{"formula": "Ge3HfF10", "sg": "Pmmm", "case": "on the lattice of Sn3HfF10", "xc": "DFT-PBE", "mean distance to the nearest neighbour [Å]": 2.302, "mean distance from the Ge site to its first shell of neighbours [Å]": 2.713}
{"formula": "Ru2CoPdSi8", "sg": "P2/m", "xc": "DFT (LDA)", "volume [Å³ per atom]": 14.3}
{"formula": "In2Ga6Se5S3", "sg": "P3m1", "xc": "PET-OMat-S+D3(BJ) (machine-learned potential)", "volume [Å³ per atom]": 24.5}
{"formula": "AgAlSSe", "sg": "R3m", "case": "ε_biax = +3% in the (0001) plane", "xc": "HSEsol", "calculated smallest direct gap [eV]": 0.163}
{"formula": "Al2SeS", "sg": "P63mc", "xc": "PBE+D3(BJ)", "volume [Å³ per atom]": 22.9}
{"formula": "Sr2HfTiO6", "sg": "Amm2", "case": "sheared by +3.6% between the [001] and [100] axes", "xc": "DFT-PBE", "remark": "doubtful", "hole mass (harmonic mean over directions) [m_e]": 1.354}
{"formula": "Si2CO6", "sg": "C2", "case": "+1.2% uniaxial strain along [010]", "xc": "DFT-PBE", "electron effective mass [electron masses]": 0.77}
{"formula": "BaSrHfTiO6", "sg": "F-43m", "xc": "DFT-PBEsol", "calculated band gap [eV]": 2.47}
{"formula": "KYIrO4", "sg": "I4mm", "xc": "DFT (r2SCAN)", "density of states within about 0.2 eV of the Fermi level [states/eV per atom]": 0.499, "spin polarisation near the Fermi level [%]": -79.75, "largest spin moment on one atom [μB]": 0.592}
{"formula": "HfVO4", "sg": "Pmc21", "case": "uniaxial strain ε = -0.5% along [001]", "xc": "DFT (LDA)", "magnetic moment [μB per atom]": 0.14}
{"formula": "NaCl-type CsCl", "case": "at 4 gigapascals", "xc": "DFT (r2SCAN)", "remark": "without LO-TO splitting", "highest zone-center phonon [cm⁻¹]": 149, "measured": "CsCl (Pm-3m): highest zone-centre phonon 101 cm⁻¹ (film, far-infrared transmission)"}
{"formula": "rock-salt HgS", "sg": "Fm-3m", "case": "constrained to the CdS lattice", "xc": "MACE-MPA-0 (machine-learned potential)", "shear modulus (Hill average) [GPa]": 22.44, "Young's modulus (Hill average) [GPa]": 61.87, "elastic constant C11 [GPa]": 115.2, "elastic constant C12 [GPa]": 69.73, "elastic constant C44 [GPa]": 22.25, "Poisson's ratio (Hill average)": 0.379}
{"formula": "Co3Ge2", "sg": "P-6m2", "xc": "DFT-PBE", "magnetic moment [μB per atom]": 0.39}
{"formula": "Cd4SeTe3", "sg": "R3m", "case": "+3% biaxial strain in the (10-10) plane, other dimensions held", "xc": "PET-OMat-S (machine-learned potential)", "energy relative to the unstrained cell [meV/atom]": 15.16, "mean in-plane stress, positive in tension [GPa]": 2.193}
{"formula": "VHf2TaO8", "sg": "Cmm2", "xc": "DFT (r2SCAN)", "density [g/cm³]": 8.424, "mean distance to the nearest neighbour [Å]": 2.009, "lattice constant a [Å]": 6.693, "lattice constant b [Å]": 6.730, "lattice constant c [Å]": 6.274, "mean distance from the Hf site to its 6 nearest neighbours [Å]": 2.074}
{"formula": "CuSbPCl", "sg": "P3m1", "case": "-2.25% biaxial strain parallel to (0001), zero out-of-plane strain", "xc": "revPBE+D3(BJ)", "calculated band gap [eV]": 0.30}
{"formula": "Ge4SSe2Te", "sg": "Pm", "xc": "rev-vdW-DF2", "volume [Å³ per atom]": 24.3}
{"formula": "CeTi2Ga2Sb", "sg": "P4mm", "xc": "DFT-PBEsol", "magnetic moment [μB per atom]": 0.15}
{"formula": "Ta2O5", "sg": "I4/mmm", "case": "at 7.5 gigapascals", "xc": "HSE06@PBE", "calculated band gap [eV]": 3.61, "measured": "Ta2O5 (orthorhombic) at ambient pressure: band gap 4.1 eV"}
{"formula": "Cr3FeSi4", "sg": "R3", "xc": "DFT-PBE", "magnetic moment [μB per atom]": 0.35}
{"formula": "Ba2CaTi3O9", "sg": "Cmm2", "xc": "DFT-PBEsol", "remark": "doubtful", "hole mass (harmonic mean over directions) [m_e]": 1.210}
{"formula": "CoPd3Si4", "sg": "Pm", "case": "constrained to the CoNi3Si4 lattice", "xc": "optB88-vdW", "density of states within about 0.2 eV of the Fermi level [states/eV per atom]": 0.230}
{"formula": "GaAl", "sg": "C2/m", "case": "+1% biaxial strain in the (001) plane", "xc": "DFT (r2SCAN)", "volume [Å³ per atom]": 16.7}
{"formula": "beta-PbO2", "case": "+1.6% strain along the [110] axis, no transverse cell relaxation", "xc": "PET-OMat-S (machine-learned potential)", "remark": "without LO-TO splitting", "highest zone-center phonon [cm⁻¹]": 558, "measured": "unstrained PbO2 (P42/mnm): highest zone-centre phonon 653 cm⁻¹ (Raman)"}
{"formula": "MnI2", "sg": "C2/m", "case": "uniaxial strain ε = +0.8% along [010]", "xc": "rev-vdW-DF2", "volume [Å³ per atom]": 32.8}
{"formula": "Tl5AlBi6", "sg": "I4/mmm", "xc": "PET-OMAD-S (machine-learned potential)", "remark": "without LO-TO splitting", "highest zone-center phonon [cm⁻¹]": 113}
{"formula": "KNO3", "sg": "R3m", "xc": "GW (G₀W₀@LDA)", "calculated band gap [eV]": 7.17}
{"formula": "K2ClBr", "sg": "R-3m", "case": "-1% biaxial strain in the (0001) plane", "xc": "vdW-DF2", "volume [Å³ per atom]": 34.5}
{"formula": "ScGaSi2O7", "sg": "C2", "xc": "DFT-PBEsol", "mean distance from the Ga site to its 6 nearest neighbours [Å]": 2.004}
{"formula": "PdPt2Ni", "sg": "Pmmm", "xc": "DFT-PBE", "density of states within about 0.2 eV of the Fermi level [states/eV per atom]": 1.566, "mean Fermi velocity [10⁵ m/s]": 2.714, "spin polarisation near the Fermi level [%]": -41.06, "largest spin moment on one atom [μB]": 0.873}
{"formula": "B2NP", "sg": "P-6m2", "case": "at 6 gigapascals", "xc": "HSE06@PBE", "calculated band gap [eV]": 0.62}
{"formula": "B2 YAu", "sg": "Pm-3m", "xc": "AM05", "volume [Å³ per atom]": 22.3, "measured": "volume 22.54 Å³/atom (diffraction)"}